## α-cesium lead bromide, uniaxial strain ε = +1.6% along [111]
PBE results
remark: doubtful: the result may have an error that comes from the set-up or the analysis
effective mass of electrons: 0.23 m0

## TiCrCN in #123
LAK results
remark: not the ground state
density of states N(E) averaged over approximately EF ± 0.2 eV: 0.099 states/eV per atom
spin polarisation near the Fermi level: 16.92 %
maximum site-projected spin moment: 2.708 μ_B

## BaPbNb2O6 in #99, +2% (001) biaxial strain
SCAN results
density of states N(E) averaged over approximately EF ± 0.2 eV: 0.298 states/eV per atom

## VSn3S8, two-dimensional structure
PBEsol results
remark: doubtful
formation energy from the elements: -0.5 eV per atom

## LuIn3 in #221
PET-OMAD-S (machine-learned potential) results
average volume per atom: 23 A^3/atom
expt.: volume = 23.59 Å³/atom (diffraction)

## CuGaC2O6 in R-3
PBEsol results
isotropic shear modulus μ (Hill approximation): 25.80 GPa
Young's modulus (Voigt–Reuss–Hill average): 71.71 GPa
elastic constant C11: 231.9 GPa
elastic constant C12: 98.36 GPa
elastic constant C13: 65.58 GPa

## TaVCN in Pmm2, -1.5% uniaxial strain along [100]
MACE-MPA-0 (machine-learned potential) results
strain energy: 3.912 meV/atom
uniaxial stress (+ tensile, − compressive): -8.281 GPa

## fcc potassium
PBE results
average volume per atom: 63 A^3/atom
expt.: K (Im-3m): volume = 72.23 Å³/atom (78 K, diffraction)